DFT results

Formula	Symmetry	System	expt.	Method	Remark	Result
AsGa4P3	R-3m	-	-	MACE-MPA-0 (machine-learned potential)	without LO-TO splitting	highest optical phonon frequency at Γ 213 cm-1
C4NbSiV2	P3m1	-	-	HSE06	-	average DOS within approximately ±0.2 eV of the Fermi level 0.414 states/eV per atom
BiF6K2Rb	R3	(11-20) plane strained biaxially by +1%	-	r2SCAN	-	theoretical electronic band gap 5.3 eV
BaCl5FSi	I4mm	-	-	PET-MAD-S 1.6+D3(BJ) (machine-learned potential)	doubtful: the cell and its end members may not have kept one structure	enthalpy of mixing ΔH_mix from the Fm-3m end members BaSiF6 and BaSiCl6 -6.357 meV/atom
half-Heusler TiCoAs	F-43m	at 16 GPa	-	PET-OMat-S+D3(BJ) (machine-learned potential)	-	Tr(κL)/3 at room temperature 46.87 W m⁻¹ K⁻¹; mean κ_lat of the monoisotopic crystal at room temperature 47.92 W m⁻¹ K⁻¹
Au2LaPb2	I4/mmm	-	-	HSE06	-	volume per atom 27 Å³/atom
LaPdAs	F-43m	-	-	PBEsol	-	B0 94 GPa
N2PTl	Fd-3m	-	-	HSE06	-	theoretical electronic band gap 2.0 eV
CaO6Sc2Zr	R-3	-	-	RPA@r2SCAN	doubtful: it includes the strain energy of another functional's geometry	ΔHf -3.6 eV/atom
COS	R3m	-	a = 6.21, c = 5.87 Å (F0_2, below 135 K)	HSE06+D3	-	lattice parameter along the a axis 6.356 Å; lattice constant c 5.883 Å; ρ_calc 1.454 g/cm3; nearest-neighbor distance averaged over all atoms 1.290 Å
CoCuPd8	Cmmm	-	-	PBEsol+DMFT	-	max. long-lived d moment (PM state) 1.932 μ_B; largest instantaneous d-shell moment m_inst 2.031 μ_B
LaNbO6Sr2	R-3	lattice fixed to that of Ba2LaNbO6	-	HSE06	-	theoretical electronic band gap 4.7 eV
Ga	R-3m	at 2 gigapascals	-	PBEsol	-	average DOS within approximately ±0.4 eV of the Fermi level 0.258 states/eV per atom
Ba2Mn2O8Sr	R-3m	(0001) plane strained biaxially by -1.5%	-	HSE06	-	volume per atom 15 Å³/atom
half-Heusler GePtTi	-	(001) plane strained biaxially by -0.8%	-	r2SCAN	-	volume per atom 17 Å³/atom
Cu3N	P6_322	-	Cu3N (Pm-3m): volume = 13.87 Å³/atom (diffraction)	MACE-MPA-0 (machine-learned potential)	-	volume per atom 11 Å³/atom
GaAl2PSb2	Imm2	-	-	sX-LDA	-	theoretical lowest direct bandgap 0.903 eV
Mg4SnZnO6	P-3m1	-	-	PBEsol	-	hole conductivity effective mass (directional harmonic mean) 1.463 m_e; shear modulus (VRH average) 70.25 GPa; VRH-averaged elastic modulus E 182.3 GPa; C11 260.2 GPa; C12 94.20 GPa
Al4H4SSe3	P1	-	-	r2SCAN	doubtful: it includes the strain energy of another functional's geometry	enthalpy of mixing ΔH_mix from the P1 end members AlSeH and AlSH 3.733 meV/atom
Ag2GeLaSi	I4mm	(001) plane strained biaxially by -1.2%	-	HISS	-	lowest optical phonon frequency at Γ (imaginary shown as negative) 98.68 cm-1
KNaMg2Bi2	P4mm	-	-	vdW-DF2	-	volume per atom 34 Å³/atom
HfPtScZn	P4mm	-	-	PET-OMAD-S (machine-learned potential)	-	lowest optical phonon frequency at Γ (imaginary shown as negative) 89.59 cm-1
BrCaCsI3K	Imm2	-	-	TPSS	-	theoretical electronic band gap 4.1 eV
BiInF4	C2/c	on the lattice of LuInF4	-	HSE03+SOC	-	theoretical lowest direct bandgap 2.042 eV